{"formula": "ZnBa₄", "sg": "No. 87", "xc": "hybrid DFT (HSE06)", "remark": "without LO-TO splitting", "ω_max(Γ) [cm⁻¹]": 93}
{"formula": "PdPt₂Ni", "sg": "No. 123", "xc": "EAM (force field)", "remark": "without LO-TO splitting", "ω_max(Γ) [cm⁻¹]": 237}
{"formula": "NbTa₂N₃", "sg": "No. 190", "xc": "PET-OMat-S (machine-learned potential)", "remark": "without LO-TO splitting", "ω_max(Γ) [cm⁻¹]": 664}
{"formula": "Au₂AsPO₈", "sg": "No. 5", "xc": "r2SCAN+D3(BJ)", "remark": "without LO-TO splitting", "ω_max(Γ) [cm⁻¹]": 1037}
{"formula": "LaAg2GeSi", "sg": "I4mm", "case": "-1.2% biaxial strain in the (001) plane", "xc": "DFT-PBEsol", "remark": "without LO-TO splitting", "ω_max(Γ) [cm⁻¹]": 358}
{"formula": "PdCoHf₄", "sg": "No. 123", "xc": "DFT (r2SCAN)", "remark": "without LO-TO splitting", "ω_max(Γ) [cm⁻¹]": 180}
{"formula": "spinel ZnGa2O4", "sg": "Fd-3m", "case": "at 1.5 GPa", "xc": "DFT-PBEsol", "remark": "without LO-TO splitting", "ω_max(Γ) [cm⁻¹]": 690, "observed": "ZnGa2O4 (Fd-3m) at ambient pressure: highest zone-centre phonon 714 cm⁻¹ (Raman)"}
{"formula": "In₆Cu₃Hf₂La", "sg": "No. 12", "xc": "MACE-MPA-0 (machine-learned potential)", "remark": "without LO-TO splitting", "ω_max(Γ) [cm⁻¹]": 200}
{"formula": "Al₂SrBa₂O₆", "sg": "No. 12", "xc": "DFT (r2SCAN)", "remark": "without LO-TO splitting", "ω_max(Γ) [cm⁻¹]": 924}
{"formula": "Sc₂OS₂", "sg": "No. 36", "xc": "MACE-MPA-0+D3(BJ) (machine-learned potential)", "remark": "without LO-TO splitting", "ω_max(Γ) [cm⁻¹]": 467}
{"formula": "CaBi2O6", "sg": "P-31m", "case": "+1% biaxial strain in the (0001) plane, other dimensions held", "xc": "DFT-PBEsol", "remark": "without LO-TO splitting", "ω_max(Γ) [cm⁻¹]": 549}
{"formula": "BeCaSSe", "sg": "P3m1", "xc": "MACE-MPA-0 (machine-learned potential)", "remark": "without LO-TO splitting", "ω_max(Γ) [cm⁻¹]": 494}
{"formula": "Ga₅InP₃Sb₃", "sg": "No. 156", "case": "(112̄0)-plane biaxial strain: -3%", "xc": "DFT-PBEsol", "remark": "without LO-TO splitting", "ω_max(Γ) [cm⁻¹]": 366}
{"formula": "Al₃GaInN₅", "sg": "No. 160", "case": "(0001)-plane biaxial strain: +3%", "xc": "DFT (r2SCAN)", "remark": "without LO-TO splitting", "ω_max(Γ) [cm⁻¹]": 833}
{"formula": "BaCu2S2", "sg": "I41/amd", "case": "-3% biaxial strain in the (001) plane", "xc": "DFT-PBEsol", "remark": "without LO-TO splitting", "ω_max(Γ) [cm⁻¹]": 402}
{"formula": "Ba3Lu2O6", "sg": "I4/mmm", "xc": "DFT (r2SCAN)", "remark": "without LO-TO splitting", "ω_max(Γ) [cm⁻¹]": 579}
{"formula": "Al₅MoTi₂", "sg": "No. 47", "xc": "hybrid DFT (HSE06)", "remark": "without LO-TO splitting", "ω_max(Γ) [cm⁻¹]": 369}
{"formula": "In₂RhY", "sg": "No. 63", "case": "+1.6% biaxial strain parallel to (100), zero out-of-plane strain", "xc": "DFT (r2SCAN)", "remark": "without LO-TO splitting", "ω_max(Γ) [cm⁻¹]": 169}
{"formula": "La5YAu4Li2", "sg": "I4mm", "xc": "MACE-MPA-0 (machine-learned potential)", "remark": "without LO-TO splitting", "ω_max(Γ) [cm⁻¹]": 265}
{"formula": "CsK3Te2", "sg": "P-4m2", "xc": "PET-MAD-S 1.6 (machine-learned potential)", "remark": "without LO-TO splitting", "ω_max(Γ) [cm⁻¹]": 132}
{"formula": "Al4NP2Bi", "sg": "P-4m2", "xc": "BEEF-vdW", "remark": "without LO-TO splitting", "ω_max(Γ) [cm⁻¹]": 475}
{"formula": "ordered ReAs₁.₅P₂.₅", "sg": "No. 1", "xc": "PET-OMat-S (machine-learned potential)", "remark": "without LO-TO splitting", "ω_max(Γ) [cm⁻¹]": 448}
{"formula": "LuK₃Br₆", "sg": "No. 146", "xc": "DFT (r2SCAN)", "remark": "without LO-TO splitting", "ω_max(Γ) [cm⁻¹]": 167}
{"formula": "Mg2Zn3Se2Te3", "sg": "R3m", "xc": "DFT (r2SCAN)", "remark": "without LO-TO splitting", "ω_max(Γ) [cm⁻¹]": 301}